| Compound | Space group | System | Functional | Result | lab value |
|---|---|---|---|---|---|
| tetragonal PtS | - | uniaxial strain ∥ [100]: -1.5% | GFN1-xTB (tight binding) | volume 18.5 Å³ per atom | unstrained PtS (P42/mmc): volume = 18.36 Å³/atom (diffraction) |
| Ba3Ta2O8 | R-3m | - | HSEsol | calculated band gap 5.92 eV | - |